DFT results

crystal	space group	system	theory	formation energy [eV per atom]	experiment
α-cristobalite germanium(IV) oxide	-	-	r2SCAN	-1.7	GeO2 (phase not stated): formation enthalpy -535 kJ/mol
Sm2Mo2C3	C2/m	-	r²SCAN+rVV10	-0.4	-
La16RuO16Se3S8	Cm	-	r2SCAN	-3.1	-
cubic TiVMo2	Fm-3m, No. 225	-	r2SCAN	-0.1	-
hexagonal CuCrO2 (copper(I) chromite)	P6_3/mmc, No. 194	-	r²SCAN+U	-1.8	CuCrO2 (delafossite 3R, R-3m): formation enthalpy -670.8 kJ/mol (powder, 298 K, third-law analysis of literature emf data with measured heat capacity)
rhombohedral Gd15LuBi16O48	R3, No. 146	-	r2SCAN	-2.5	-
orthorhombic La3NiZn3	Cmcm, No. 63	-	r2SCAN	-0.3	-
tetragonal Mg3In5	I4/mmm, No. 139	-	r2SCAN	-0.1	-
cubic ordered Zr0.5Ti0.5Co2	F-43m, No. 216	-	r2SCAN	-0.2	-
orthorhombic ordered SiSe0.5S0.5	Pmc2_1, No. 26	-	r²SCAN+D4	0.0	-
cubic HgCr2O4 (mercury chromite)	Fd-3m, No. 227	-	r²SCAN+rVV10	-1.9	-
monoclinic Mg16Cr7AsN24	Pm, No. 6	-	r2SCAN	-0.8	-
monoclinic Al3BN4	Cm, No. 8	-	r²SCAN+rVV10	-1.4	-
monoclinic Al15Si8BiSe8	C2, No. 5	-	r²SCANh	-0.3	-
LiPuBi	Pnma	-	r2SCAN	-0.7	-
cubic HfMo	Pm-3m, No. 221	-	r²SCAN+rVV10	0.1	-
rhombohedral Rb4CdP2	R-3m, No. 166	-	r²SCAN+rVV10	-0.4	-
monoclinic BaBi2O4	C2/m, No. 12	-	HSE06	-1.7	-
trigonal CoGa35N36	P3m1, No. 156	-	r²SCANh	-0.6	-
rhombohedral GaSnO2	R-3m, No. 166	-	r2SCAN	-1.5	-
rhombohedral ScTiO3	R-3, No. 148	-	r²SCAN+U	-3.5	-
CsTbZnSe3	Cmcm	-	r²SCAN+rVV10	-1.7	-
monoclinic NbB3	C2/c, No. 15	-	r2SCAN	-0.5	-
TlMg8Sc15O32	R-3m	no spin	r²SCAN0	-3.5	-